First-principles data

Within r²SCAN+U, a neutral O vacancy in Mn2Si2O5(TeO3) in Cm is found to have a vacancy-induced change in total magnetic moment of 0.00 μ_B.

RuSbS(100) surface in #14 was studied in DFT (r2SCAN), where its γ_surf equals 1.27 J/m².

Within DFT (r2SCAN), Sr5NiCu4 in #63 is found to have a net magnetization of 0.00 μB/atom.

Within r²SCAN+rVV10, Ba3SbBO3 in P63/mmc is found to have a net magnetization of 0.00 μB/atom.

TaNb2Sn in #129 was studied in DFT (r2SCAN), where its cell volume per atom equals 19.1 Å³ per atom.

Within r²SCAN+U+rVV10, Fe2Cr4O15 in #1 is found to have a largest atom-resolved magnetic moment of 3.97 μ_B, a J_s of 0.00 T and a lowest energy among non-FM spin configurations, referenced to FM of -8 meV per magnetic atom.

Within rev-vdW-DF2, Tl2CaSe2 in #72 is found to have a formation energy of -0.86 eV per atom.

Within DFT (r2SCAN), the (100) surface of RaMo6O12 in I4/m (remark: on (100), nearest to Mo and O) is found to have an energy barrier for dissociating gaseous H2 on the surface (r²SCAN) of 0.02 eV, an E_a(H2* dissociation, r2SCAN) of 0.30 eV and a r2SCAN saddle-point energy for H2 dissociation of 0.02 eV.

Within DFT (r2SCAN), Mn5Ga3Ge2 in Cmcm is found to have a shear modulus G of 51 GPa and a tensile modulus of 120 GPa.

Ta5Ag in #65 was studied in DFT (r2SCAN), where its net magnetization equals 0.00 μB/atom.

The (001) surface of SrNd2Ga2O7 in Cc was studied in DFT (r2SCAN), where its γ_surf equals 1.30 J/m².

The (010) surface of Cs2Ge2SiO7 in Cc was studied in r²SCAN+rVV10, where its depth of the valence band maximum below the vacuum level in semilocal DFT equals 4.15 eV and its electron affinity E_ea calculated with a semilocal XC functional equals 0.51 eV.

Within DFT (r2SCAN), Zr7C6 in #148 is found to have a cell volume per atom of 14.2 Å³ per atom.

Ba4IrPb12 in #229 was studied in DFT (r2SCAN), where its net magnetization equals 0.00 μB/atom.

ThAu2AlSi in #129 was studied in DFT (r2SCAN), where its D_calc equals 11.51 g/cm3, its energy of cohesion equals 4.87 eV per atom and its density of states at the Fermi level equals 0.28 per eV per atom.

TbThPd in #132 was studied in DFT (r2SCAN), where its D_calc equals 10.69 g/cm3, its energy relative to the most stable decomposition products equals 97 meV per atom and its density of states at the Fermi level equals 1.00 per eV per atom.

CsRbHf4Zr4N10 in #10 was studied in DFT (r2SCAN), where its D_calc equals 8.69 g/cm3, its energy relative to the most stable decomposition products equals 30 meV per atom, its energy of cohesion equals 6.55 eV per atom and its density of states at the Fermi level equals 0.16 per eV per atom.

Ba6Ti3O10(O2)2 in C2/c was studied in r²SCAN+rVV10, where its bulk elastic modulus equals 105 GPa.

NiZn3 in #8 was studied in DFT (r2SCAN), where its net magnetization equals 0.00 μB/atom.

Within DFT (r2SCAN), Zn3CoSe4 in #121 is found to have a bulk elastic modulus of 65 GPa.

Within hybrid DFT (HSE06), Tl2GeO3 in Cc is found to have a calculated band-gap energy of 3.17 eV.

Hf12N13 in #87 was studied in DFT (r2SCAN), where its formation energy equals -1.90 eV per atom.

Measurements on CuGeO3 (Pmma) find a volume of 11.98 Å³/atom (diffraction). CuGeO3 in #137 was studied in r²SCAN+U+rVV10, where its cell volume per atom equals 11.2 Å³ per atom.

Ca2Mg7NiTe9 in #160 was studied in r²SCAN+rVV10, where its D_calc equals 4.89 g/cm3, its energy relative to the most stable decomposition products equals 56 meV per atom and its energy of cohesion equals 3.45 eV per atom.